1. RbMgTlF4 (space group I4mm, no. 107): mBEEF volume 16.9 Å3/atom
2. Hg3GeS4 (space group P1): rVV10 volume 24.8 Å3/atom
3. ottemannite (Sn2S3) (space group Pnma): PBEsol0 volume 23.3 Å3/atom; vs experimental value: volume 23.34 Å³/atom (diffraction)
4. Rb2H2S (space group C2/c, no. 15): PET-MAD-S 1.6 (machine-learned potential) volume 24.0 Å3/atom
5. TiAl3-type TaPd3, under biaxial strain of +3% in the (001) plane: WC volume 15.5 Å3/atom; vs experimental value: unstrained TaPd3 (I4/mmm): volume 15.01 Å³/atom (diffraction)
6. MgGa2Se3Te (space group P1): DFT (PBEsol) volume 26.6 Å3/atom
7. SrZnPdGe2 (space group I-4m2, no. 119): DFT (r2SCAN) volume 19.8 Å3/atom
8. B1 zinc(II) oxide, -1% [001] uniaxial strain: AM05 volume 9.6 Å3/atom; vs experimental value: unstrained ZnO (P63mc): volume 11.90 Å³/atom (293 K, diffraction)